At the DFT (PBEsol) level, SrPbTi2O6 (Pmm2) (+2.4% equibiaxial strain in (100)) shows a calculated energy band gap of 2.0 eV. In the lab, Pb0.5Sr0.5TiO3 (alloy) shows an optical gap of 3.55 eV (film).
According to r2SCAN meta-GGA, AuBi3 (Pm-3m) (remark: doubtful) has an electronic density of states near the Fermi level (within about 0.2 eV) of 0.540 states/eV per atom, a mean Fermi speed of 5.710 10⁵ m/s and a structural energy difference relative to the Fm-3m form of 6.10 meV/atom.
At the PBE+D3(BJ) level, Cd3ZnSe4 (P3m1) (-2.25% equibiaxial strain in (0001)) shows an electron band mass of 0.07 m_e.
According to PBE+U, Rb2NaFe2F7 (I4/mmm) has a cell parameter a of 4.240 Å and a unit-cell edge length c of 21.74 Å.
At the PET-OMat-S (machine-learned potential) level, Hg5S3Te2 (R3m) shows a second-order elastic constant C44 of 12.27 GPa, a Poisson's ratio (Hill) of 0.346, a longitudinal sound speed in the polycrystalline material of 2.830 km s⁻¹, an isotropic aggregate VS of 1.374 km s⁻¹ and a Debye temperature from elastic constants of 146.5 K.
At the SevenNet-0 (machine-learned potential) level, InFeO3 (R32) (+3% strain along the [0001] axis, no transverse cell relaxation) shows an energy relative to the unstrained structure of 7.220 meV/atom and a uniaxial stress (+ tensile, − compressive) of 6.459 GPa.
At the HSE06@PBE level, InPO4 (I4_1/amd) shows a calculated direct band gap of 5.072 eV.
According to DFT (PBEsol), Ta2O5 (Pmm2) (+2.4% equibiaxial strain in (001)) has a maximum first-shell bond length around oxygen of 2.097 Å and a strain perpendicular to the (001) plane of -1.343 %.
According to PBEsol+U, Nd2FeO4 (I4/mmm) has a maximum spin magnetic moment on a single atom of 2.880 μB.
At the PBE+D3(BJ) level, InGa2As3 (I-4m2) shows a lowest q = 0 optical phonon frequency ν_opt (minus sign if imaginary) of 52.80 cm-1.
At the PET-OMat-S (machine-learned potential) level, PbZrO3 (Amm2) shows a V/N of 15 Å^3/atom. In experiments on PbZrO3 (Amm2), the volume is 14.36 Å³/atom (diffraction).
At the DFT (PBE) level, Ru2Co3Ni3 (P4mm) (in the Fe2Co3Ni3 lattice) shows a net magnetization of 0.5 μ_B/atom.
At the DFT (PBEsol) level, ZrTi2N2O (I4mm) (+1% equibiaxial strain in (100)) shows a unit-cell edge length c of 13.07 Å, a volumetric mass density of 6.125 g cm⁻³, a ⟨dNN⟩ of 2.110 Å, a shortest bond length from O to its first coordination sphere of 2.152 Å, a maximum first-shell bond length around oxygen of 2.301 Å and a strain perpendicular to the (100) plane of -0.809 %.
According to DFT (PBE), AgSbS2 (R3m) has a bulk modulus B0 of 53 GPa.
At the DFT (PBEsol) level, ZnCdW2O6 (R3) (10 GPa) shows a calculated energy band gap of 0.0 eV.
At the GFN1-xTB (tight binding) level, Ti2Pt3Se10 (P-3m1) (+1.2% equibiaxial strain in (0001)) shows a calculated energy band gap of 0.0 eV.
At the PET-OMat-S (machine-learned potential) level, MoTa3O8 (Cm) (6 GPa) shows a V/N of 13 Å^3/atom.
According to DFT (PBEsol), AlVO4 (I4_1/a) has a hole eff. mass (directional harmonic avg.) of 1.440 m_e.
At the DFT (PBE) level, NbCoNiAl (P4mm) shows a lowest q = 0 optical phonon frequency ν_opt (minus sign if imaginary) of 155.2 cm-1.
According to MACE-MPA-0 (machine-learned potential), Ir2NiCu3 (P-3m1) has a second-order elastic constant C44 of 68.16 GPa, a Poisson's ratio (Hill) of 0.322, a longitudinal sound speed in the polycrystalline material of 4.788 km s⁻¹, an isotropic aggregate VS of 2.455 km s⁻¹ and a Debye temperature from elastic constants of 349.2 K.
According to DFT (PBE), In3BAs4 (Pm) (+4.5% uniaxial strain along [010], other dimensions held) has a calculated energy band gap of 0.0 eV.
According to HSE06@PBE, Zn4S2SeTe (P3m1) (ordered P3m1 structure with 30% unlike-atom pairs) has a calculated energy band gap of 1.0 eV.
According to DFT (PBEsol), Mn5Co4Ni (P4/mmm) (remark: doubtful) has an electronic density of states near the Fermi level (within about 0.2 eV) of 0.853 states/eV per atom.
According to r2SCANh, ScAgSTe (Pmm2) has a calculated direct band gap of 0.932 eV.
At the PET-MAD-S 1.6 (machine-learned potential) level, InGa3N2As2 (Pm) (+2.25% biaxial strain in the (001) plane, other dimensions held) shows an energy relative to the unstrained structure of 12.79 meV/atom and an avg. in-plane stress (+ = tension) of 4.890 GPa.
According to DFT-LDA, Cu3Co (Cmmm) (in the Fe3Co lattice) (remark: doubtful) has an electronic density of states near the Fermi level (within about 0.2 eV) of 0.713 states/eV per atom.
At the DFT (PBE) level, GaAlSb2 (C2/m) (remark: without LO-TO splitting) shows an ω_max(Γ) of 246 cm-1.
At the AM05 level, Li13Sn5 (P-3m1) (9 GPa) shows an electronic density of states near the Fermi level (within about 0.4 eV) of 0.165 states/eV per atom.
At the DFT (PBEsol) level, Mg2Ge2N3Cl3 (R3) (+3.6% equibiaxial strain in (10-10)) shows a V/N of 16 Å^3/atom.
At the GFN1-xTB (tight binding) level, SnGeSi6 (R3m) shows a lowest q = 0 optical phonon frequency ν_opt (minus sign if imaginary) of 59.45 cm-1.
At the DFT (PBEsol) level, KAs4O6I (P6/mmm) shows a calculated energy band gap of 2.4 eV.
According to r2SCAN meta-GGA, Au5Sn (R32) (+1.5% biaxial strain in the (0001) plane) has an electronic density of states near the Fermi level (within about 0.2 eV) of 0.291 states/eV per atom.